Calculated properties

HSE06 predicts that Cu₂ZnTiS₄ [I4̄2m, #121] has a theoretical band gap E$_{g}$ of 1.6 eV.
HSE06 gives ordered ScSb$_{0.5}$As$_{0.25}$P$_{0.25}$ [P2/m] a theoretical band gap E$_{g}$ of 0.0 eV.
HSE06 gives Rb₃Sc₂UTe₆ [C2/m, #12] a theoretical band gap E$_{g}$ of 1.2 eV.
r2SCAN gives AgGa$_{5}$Al$_{2}$ [P1] a theoretical band gap E$_{g}$ of 0.0 eV.
HSE06 gives K$_{6}$PtF$_{12}$ [R$\bar{3}$] a theoretical band gap E$_{g}$ of 0.0 eV.
HSE06 gives VTeS [P3m1] a theoretical band gap E$_{g}$ of 0.0 eV.
When PbGeS3 (P21/c) is measured, the band gap is 2.4 eV (monoclinic). r²SCAN+rVV10 gives PbGeS$_{3}$ [P2$_{1}$/c] a theoretical band gap E$_{g}$ of 2.1 eV.
HSE06 predicts that TlFeS2 [C2/m] has a theoretical band gap E$_{g}$ of 2.3 eV.
HSE06 predicts that Ba2HgO3 [R-3m] has a theoretical band gap E$_{g}$ of 3.5 eV.
r2SCAN gives Ca$_{4}$RhIr [C2/c] a theoretical band gap E$_{g}$ of 0.0 eV.
r2SCAN gives BaSr2Ca9 [P4/mmm] a theoretical band gap E$_{g}$ of 0.0 eV.
HSE06 predicts that Sr$_{2}$GaAsN [P2$_{1}$/m] has a theoretical band gap E$_{g}$ of 0.0 eV.
HSE06 gives LaNdCu₂O₄ [P3̄m1, #164] (remark: 4f levels left out) a theoretical band gap E$_{g}$ of 3.8 eV.
When HoVO4 (I41/amd) is measured, the band gap is 3.79 eV (optical absorption). HSE06 gives HoVO4 [I41/a] (remark: 4f levels left out) a theoretical band gap E$_{g}$ of 4.3 eV.
HSE06 gives V5Te8 [C2/m] a theoretical band gap E$_{g}$ of 0.0 eV.
HSE06 predicts that CuRhSe$_{2}$ [R$\bar{3}$m] has a theoretical band gap E$_{g}$ of 1.0 eV.
r2SCAN predicts that K$_{2}$Ca$_{3}$Si$_{3}$O$_{10}$ [C2/c] has a theoretical band gap E$_{g}$ of 5.7 eV.
HSE06 predicts that BaGaF$_{5}$ [C2/c] has a theoretical band gap E$_{g}$ of 8.3 eV.
r2SCAN gives MgTiZn2 [Fm-3m] a theoretical band gap E$_{g}$ of 0.0 eV.
r2SCAN predicts that CaTi2N3 [Immm] has a theoretical band gap E$_{g}$ of 0.0 eV.
r2SCAN predicts that Zr$_{2}$Pd$_{2}$CuAgIn$_{2}$ [P$\bar{4}$m2] has a theoretical band gap E$_{g}$ of 0.0 eV.
HSE06 gives Bi$_{2}$CoAlO$_{6}$ [R3] a theoretical band gap E$_{g}$ of 3.1 eV.
r2SCAN gives Ca2Ag15In2 [R-3m] a theoretical band gap E$_{g}$ of 0.0 eV.
r²SCAN+U predicts that HgCrPuO6 [C2/c] has a theoretical band gap E$_{g}$ of 0.6 eV.